Simulation summary

At the hybrid DFT (HSE06) level, RuSc2Ge (space group F-43m, #216) shows a theoretical least direct gap of 1.54 eV, a density of 6.70 g/cm³ and an energy above competing phases of 240 meV/atom. According to hybrid DFT (HSE06), CF4 (space group I-43m, #217) has a theoretical least direct gap of 12.37 eV. According to hybrid DFT (HSE06), AlGaHgGeAs4 (space group I-4, #82) has a theoretical least direct gap of 0.89 eV. At the hybrid DFT (HSE06) level, GaAgSi2AsP3 (space group P1, #1) shows a theoretical least direct gap of 1.59 eV and a theoretical band gap with spin-orbit coupling of 1.51 eV. According to hybrid DFT (HSE06), GaGe2P (space group I-42d, #122) has a theoretical least direct gap of 1.20 eV. At the hybrid DFT (HSE06) level, IrNiFe2TaTi3As4 (space group Pmm2, #25) shows a theoretical least direct gap of 1.42 eV. According to hybrid DFT (HSE06), Ge4SiS6 (space group Cc, #9) has a theoretical least direct gap of 2.33 eV. At the hybrid DFT (HSE06) level, Ti6Bi7YO24 (space group P1, #1) shows a theoretical least direct gap of 3.94 eV. According to r²SCAN+U, Sc2WO6 (space group P42/mnm) has a theoretical least direct gap of 2.99 eV. According to hybrid DFT (HSE06), AlAcO3 (space group Pm-3m, #221) has a theoretical least direct gap of 5.60 eV, a theoretical band gap with spin-orbit coupling of 5.43 eV, a density of 8.79 g/cm³ and an energy above competing phases of -95 meV/atom. According to r²SCAN+U, PtFeO3 (space group R-3, #148) has a theoretical least direct gap of 1.37 eV. At the hybrid DFT (HSE06) level, Tl6TeO12 (space group R-3) shows a theoretical least direct gap of 0.81 eV and a theoretical band gap with spin-orbit coupling of 0.81 eV. According to HSE06+D3, LiNbMoS4 (space group P2/m) has a theoretical least direct gap of 1.86 eV, a density of 4.94 g/cm³ and an energy above competing phases of 36 meV/atom. According to hybrid DFT (HSE06), SnAl3GeSb3 (space group R3m, #160) has a theoretical least direct gap of 0.92 eV. At the hybrid DFT (HSE06) level, InAlF4 (space group Cc) shows a theoretical least direct gap of 3.48 eV. At the hybrid DFT (HSE06) level, Co2ZnO4 (space group R3m, #160) shows a theoretical least direct gap of 1.58 eV. In experiments on Co2ZnO4 (Fd-3m), the band gap is 1.3 eV (film, x-ray photoemission and absorption with optical spectroscopy). According to HSEsol, ScCu2NaB2S6 (space group P-3, #147) has a theoretical least direct gap of 2.72 eV, a density of 2.96 g/cm³ and an energy above competing phases of 87 meV/atom. According to hybrid DFT (HSE06), Pt3Cs2Se4 (space group Fmmm, #69) has a theoretical least direct gap of 2.31 eV. At the r²SCAN+U level, LuTaV2O6 (space group R3) shows a theoretical least direct gap of 2.03 eV. At the r²SCANh level, AuCdCsTe2 (space group Cccm, #66) shows a theoretical least direct gap of 3.03 eV, a theoretical band gap with spin-orbit coupling of 2.48 eV, a density of 6.19 g/cm³ and an energy above competing phases of 5 meV/atom. At the hybrid DFT (HSE06) level, AgVO3 (space group R3c) shows a theoretical least direct gap of 2.85 eV. According to hybrid DFT (HSE06), Pt4BeS5 (space group I-4m2, #119) has a theoretical least direct gap of 1.79 eV. At the r²SCAN+rVV10 level, ZnCu2I4 (space group Cmcm, #63) shows a theoretical least direct gap of 2.11 eV. Experimentally, ZnCu2I4 (I-42m) has a band gap of 3.1 eV (film, optical absorption). According to DFT (r2SCAN), Ti4Hg3SrO12 (space group R-3, #148) has a theoretical least direct gap of 2.48 eV. According to hybrid DFT (HSE06), BeLiPS4 (space group I-4, #82) has a theoretical least direct gap of 4.10 eV. According to hybrid DFT (HSE06), Cu2CdSiSe3S (space group Cm) has a theoretical least direct gap of 1.68 eV. At the optB88-vdW level, TiInGePSe6 (space group R3, #146) shows a theoretical least direct gap of 0.60 eV. At the hybrid DFT (HSE06) level, TaSm6O12 (space group R-3, #148) (remark: 4f levels left out) shows a theoretical least direct gap of 1.78 eV. At the DFT (r2SCAN) level, In4LaNaI8 (space group I-4, #82) shows a theoretical least direct gap of 2.26 eV. At the hybrid DFT (HSE06) level, rock-salt AgF (space group Fm-3m) shows a theoretical least direct gap of 3.05 eV. Experimentally, it has a smallest direct gap of 4.63 eV (single crystal, direct transition at zone centre). According to hybrid DFT (HSE06), CAsOF7 (space group Cm) has a theoretical least direct gap of 7.41 eV. At the hybrid DFT (HSE06) level, Zn3BeSi2O8 (space group C2) shows a theoretical least direct gap of 5.25 eV.